β1-NiZn (P4/mmm): theory against experiment

Lattice constant c: lab: 3.19 Å (L1_0) | calculated: DFT (r2SCAN) 3.186 Å; DFT-PBEsol 3.228 Å
Lattice constant a: lab: 3.87 Å (L1_0, face-centred tetragonal cell); 2.751 Å (tetragonal); 2.73 Å (L1_0) | calculated: DFT (r2SCAN) 2.699 Å; DFT-PBEsol 2.669 Å
Volume: lab: 12.19 Å³/atom (diffraction) | calculated: DFT-PBE 12.1 Å³/atom; the RPA on the volume (on r2SCAN's orbitals) 11.92 Å³/atom; DFT (r2SCAN) 11.56 Å³/atom; LAK 12.23 Å³/atom; DFT-PBEsol 11.5 Å³/atom; SevenNet-0 (machine-learned potential) 12.07 Å³/atom; r2SCAN-L 11.78 Å³/atom; AM05 11.48 Å³/atom; SevenNet-l3i5 (machine-learned potential) 12.07 Å³/atom; PET-OMAD-S (machine-learned potential) 11.48 Å³/atom; PET-OMat-S (machine-learned potential) 12.01 Å³/atom; DFT (LDA) 11.02 Å³/atom; r2SCAN+rVV10 11.43 Å³/atom; MS2 11.4 Å³/atom